## CsNa2RhCl6 in R-3, 4 GPa
MN12-SX results
computed electronic band gap: 4.29 eV

## rhombohedral strontium stannate in R-3c
HSE06 results
computed electronic band gap: 3.50 eV
measured: SrSnO3 (Pnma): band gap = 4.1 eV